Cr4Ge2O9 [C2]
functional: r²SCAN+U
largest atomic moment: 2.42 μB
magnetisation: 0.00 T
lead of parallel spins over the best other order: -32 meV per magnetic atom

LiNiO2 [P21/c]
functional: DFT (r2SCAN)
density: 4.86 g/cm³
energy above competing phases: -7 meV/atom
cohesive energy: 4.53 eV/atom
measured: LiNiO2 (layered, R-3m): density 4.8 g/cm³ (theoretical (crystallographic) density)

UVN2 [Pnma]
functional: DFT (PBE)
volume: 11 Å³/atom
measured: volume 11.57 Å³/atom (diffraction)

CaAl2Si2-type BaMg2As2 [P-3m1]
functional: DFT (r2SCAN)
formation energy: -1.2 eV/atom